- Al2 Cu1 Ru1 (P4/mmm): r²SCAN+SOC density of states within about 0.2 eV of the Fermi level 0.280 states/eV per atom, mean Fermi velocity 6.984 10⁵ m/s
- Pt2Al3 (P-3m1): WC density of states within about 0.2 eV of the Fermi level 0.174 states/eV per atom
- Hf1 Pd2 Si2 (I4/mmm), in the unit cell of HfNi2Si2: PBEsol density of states within about 0.2 eV of the Fermi level 0.468 states/eV per atom
- indium metal (In) (I4/mmm), uniaxial strain ε = +1% along [100]: PBE density of states within about 0.2 eV of the Fermi level 0.467 states/eV per atom, mean Fermi velocity 14.25 10⁵ m/s, Drude plasma energy (mean over directions) 10.06 eV, resistivity times mean free path, ρλ (mean over directions) 7.429 10⁻¹⁶ Ω m², energy relative to the unstrained cell 0.000 meV/atom, uniaxial stress, positive in tension 0.069 GPa; vs measured: unstrained In (I4/mmm): plasma energy 10.9 eV (unrestricted Drude plus two-Lorentz fit)
- delta-Al3Ni2 (P-3m1), +2% uniaxial strain along [0001]: WC density of states within about 0.2 eV of the Fermi level 0.260 states/eV per atom
- In1 S2 Ta1 (P-6m2): revPBE density of states within about 0.2 eV of the Fermi level 0.352 states/eV per atom, mean Fermi velocity 4.932 10⁵ m/s
- Li2 Pd1 Sb1 (F-43m): WC density of states within about 0.2 eV of the Fermi level 0.311 states/eV per atom, mean Fermi velocity 8.083 10⁵ m/s
- C2 Si1 W1 (P-4m2): LDA density of states within about 0.2 eV of the Fermi level 0.679 states/eV per atom, mean Fermi velocity 3.979 10⁵ m/s
- fluorite-type PtGa2 (Fm-3m), biaxially strained by -2% in the (110) plane: PBEsol density of states within about 0.2 eV of the Fermi level 0.374 states/eV per atom, mean Fermi velocity 10.56 10⁵ m/s, Drude plasma energy (mean over directions) 8.323 eV, resistivity times mean free path, ρλ (mean over directions) 8.024 10⁻¹⁶ Ω m², mean in-plane stress, positive in tension -3.075 GPa
- CoCuAl2 (Fm-3m), on the lattice of RhCuAl2: PBEsol density of states within about 0.2 eV of the Fermi level 0.556 states/eV per atom, mean Fermi velocity 5.254 10⁵ m/s, largest spin moment on one atom 0.000 μB, Drude plasma energy (mean over directions) 5.909 eV, resistivity times mean free path, ρλ (mean over directions) 8.264 10⁻¹⁶ Ω m²
- B2 ZrRu (Pm-3m): r2SCAN density of states within about 0.2 eV of the Fermi level 0.254 states/eV per atom, mean Fermi velocity 6.778 10⁵ m/s, Drude plasma energy (mean over directions) 4.767 eV, resistivity times mean free path, ρλ (mean over directions) 17.52 10⁻¹⁶ Ω m²
- Ag2 Co1 Ti1 (P4mm), in the unit cell of TiCoCu2: PBEsol density of states within about 0.2 eV of the Fermi level 0.484 states/eV per atom, mean Fermi velocity 3.537 10⁵ m/s, Drude plasma energy (mean over directions) 3.952 eV, Drude plasma energy (in the basal plane) 4.532 eV, Drude plasma energy (along c) 2.406 eV, resistivity times mean free path, ρλ (mean over directions) 14.05 10⁻¹⁶ Ω m²
- Al1 Cu2 Nb1 (Fm-3m): PBEsol density of states within about 0.2 eV of the Fermi level 0.733 states/eV per atom, mean Fermi velocity 2.966 10⁵ m/s, shear modulus (Hill average) 42.33 GPa, Young's modulus (Hill average) 117.0 GPa, elastic constant C11 189.6 GPa, elastic constant C12 154.1 GPa
- CsCl-type MgPd (Pm-3m): r2SCAN density of states within about 0.2 eV of the Fermi level 0.408 states/eV per atom, Drude plasma energy (mean over directions) 7.803 eV, resistivity times mean free path, ρλ (mean over directions) 8.046 10⁻¹⁶ Ω m²
- B2 cobalt monoaluminide (Pm-3m): optB88-vdW density of states within about 0.2 eV of the Fermi level 0.446 states/eV per atom, mean Fermi velocity 2.961 10⁵ m/s, Drude plasma energy (mean over directions) 4.022 eV, resistivity times mean free path, ρλ (mean over directions) 16.84 10⁻¹⁶ Ω m²
- C1 Nb2 Zr1 (P63/mmc): PBEsol density of states within about 0.2 eV of the Fermi level 1.010 states/eV per atom
- Al1 Co1 Ni1 Ta1 (P4mm): r2SCAN density of states within about 0.2 eV of the Fermi level 0.593 states/eV per atom, mean Fermi velocity 3.927 10⁵ m/s, shear modulus (Hill average) 100.5 GPa, Young's modulus (Hill average) 259.9 GPa, elastic constant C11 313.8 GPa, elastic constant C12 155.8 GPa
- LaPt5 (P6/mmm): revPBE density of states within about 0.2 eV of the Fermi level 0.761 states/eV per atom
- La1 Pd2 (P6/mmm), in the unit cell of LaCu2: LDA (VWN) density of states within about 0.2 eV of the Fermi level 0.711 states/eV per atom, mean Fermi velocity 3.724 10⁵ m/s
- Al2 Ni1 Rh1 (P4/mmm): WC density of states within about 0.2 eV of the Fermi level 0.415 states/eV per atom, mean Fermi velocity 4.672 10⁵ m/s
- AlB2-type hafnium diboride, -2.4% [0001] uniaxial strain, lateral dimensions fixed: PBEsol density of states within about 0.2 eV of the Fermi level 0.103 states/eV per atom, Drude plasma energy (mean over directions) 4.682 eV, Drude plasma energy (in the basal plane) 4.805 eV, Drude plasma energy (along c) 4.426 eV, resistivity times mean free path, ρλ (mean over directions) 22.12 10⁻¹⁶ Ω m², resistivity times mean free path, ρλ (in the basal plane) 20.78 10⁻¹⁶ Ω m²
- NiAs-type SnCu, biaxially strained by +1.2% in the (0001) plane: PBE density of states within about 0.2 eV of the Fermi level 0.342 states/eV per atom, mean Fermi velocity 10.94 10⁵ m/s, energy relative to the unstrained cell 2.717 meV/atom, mean in-plane stress, positive in tension 1.811 GPa
- B2 nickel monoaluminide (Pm-3m): PBEsol density of states within about 0.2 eV of the Fermi level 0.411 states/eV per atom, mean Fermi velocity 7.266 10⁵ m/s, shear modulus (Hill average) 79.14 GPa, Young's modulus (Hill average) 206.0 GPa, Poisson's ratio (Hill average) 0.301, longitudinal speed of sound in a polycrystal 6.777 km/s; vs measured: shear modulus 71.5 GPa (B2, 298 K), Young's modulus 188 GPa, Poisson's ratio 0.31 (single crystal, aggregate average of measured single-crystal constants)
- C1 Hf1 N2 Zr2 (P-3m1), in the unit cell of HfNb2CN2: PW91 density of states within about 0.2 eV of the Fermi level 0.269 states/eV per atom